HfZr₅N₆ (C2/m)
functional: PET-OMAD-S (machine-learned potential)
B0: 245 GPa

gray antimony (Sb), -2% (0001) biaxial strain
functional: DFT (LDA)
volume: 29 Å^3/atom
measured: unstrained Sb (R-3m): volume 29.99 Å³/atom (78 K, diffraction)

Mg₂STe (P3m1)
functional: DFT-PBEsol
hole effective mass (harmonic mean over directions): 0.492 m_e

tungsten phosphide (P6̄m2)
functional: PET-OMAD-S (machine-learned potential)
lowest optical-branch frequency at the BZ center (negative for an imaginary mode): 396.1 cm-1

InGa2P3 (I-4m2)
functional: DFT-PBEsol
θD from elastic constants: 373.9 K

Al₂PSb (P4/mmm), 3 GPa
functional: WC
electronic density of states near the Fermi level (within about 0.2 eV): 0.491 states/eV per atom

HfZr₃O₈ (I4̄2m)
functional: GLLB-SC
average electron effective mass: 1.06 m_e

Zn₂HfZrO₆ (P4/mmm)
functional: r2SCAN+rVV10
remark: doubtful
electronic density of states near the Fermi level (within about 0.2 eV): 0.134 states/eV per atom

AuSn₈Sb (C222)
functional: DFT-PBE
volume: 29 Å^3/atom

MnFe5Co (Cm), +1% biaxial strain in the (100) plane
functional: DFT-PBE
maximum first-shell Co–neighbour separation r_max: 2.480 angstrom
perpendicular strain ε⊥ along the (100) normal: -0.624 %

HfTiS₂Se₂ (C2), using the HfSnS₂Se₂ cell parameters
functional: PW91
calculated Eg^dir: 1.699 eV

beta-NaFeO2-type zinc germanium nitride
functional: MACE-MPA-0 (machine-learned potential)
formation enthalpy: -0.3 eV atom⁻¹

CoCu₃Al₈ (C2)
functional: MACE-MPA-0 (machine-learned potential)
Hill shear modulus: 39.93 GPa
Hill Young's modulus EH: 106.9 GPa
Poisson's ratio from the Hill-averaged bulk and shear moduli: 0.339
aggregate compressional wave velocity VP: 6.087 km s⁻¹
polycrystalline transverse sound velocity: 3.005 km s⁻¹
θD from elastic constants: 411.3 K

Sb₂CuSn (Fm3̄m)
functional: MACE-MPA-0 (machine-learned potential)
remark: without LO-TO splitting
highest phonon wavenumber at q = 0 (without LO–TO splitting): 93 cm-1

Fe2PtPd (Pmmm)
functional: PET-OMat-S (machine-learned potential)
formation enthalpy: -0.2 eV atom⁻¹

TiVCo2Si2 (Pmc21), -1.2% uniaxial strain along [001]
functional: DFT-PBE
volume: 12 Å^3/atom

RbCl (Pm-3m), +3.6% uniaxial strain along [110]
functional: HSE06@PBE
calculated band gap Eg: 6.3 eV
measured: unstrained RbCl (rocksalt, Fm-3m): band gap 8.2 eV (80 K, direct, Γ15(3/2)-Γ1 interband threshold, optical absorption)

NaBiF₂Br₂ (P4mm), +1% (001) biaxial strain
functional: DFT-PBE
lowest optical-branch frequency at the BZ center (negative for an imaginary mode): -51.18 cm-1

HfMoCN (Pm), +0.5% biaxial strain in the (001) plane
functional: PET-OMat-S (machine-learned potential)
volume: 12 Å^3/atom

GaAl3N4 (P-43m), -2% biaxial strain in the (001) plane
functional: DFT (r2SCAN)
strain energy Es: 7.985 meV atom⁻¹
avg. in-plane stress (+ = tension): -6.425 GPa

zinc-blende AlP (F-43m), +1.6% biaxial strain in the (111) plane
functional: DFT-PBEsol
calculated band gap Eg: 1.4 eV
measured: unstrained AlP (zincblende, F-43m): band gap 2.43 eV (300 K, indirect)

titanium (Im3̄m)
functional: r2SCAN+D3(BJ)
remark: doubtful: the cell is unstable against strain in DFT
second-order elastic constant C11: 90.96 GPa
second-order elastic constant C12: 127.0 GPa
second-order elastic constant C44: 43.03 GPa

Ge₅C₃ (P4̄3m), [001] axis strained by +2%, remaining dimensions unchanged
functional: GFN1-xTB (tight binding)
strain energy Es: 3.618 meV atom⁻¹
stress along the uniaxial loading direction (positive for tension): 3.761 GPa

GaAlPSb (Pmm2)
functional: DFT-PBE
volume: 25 Å^3/atom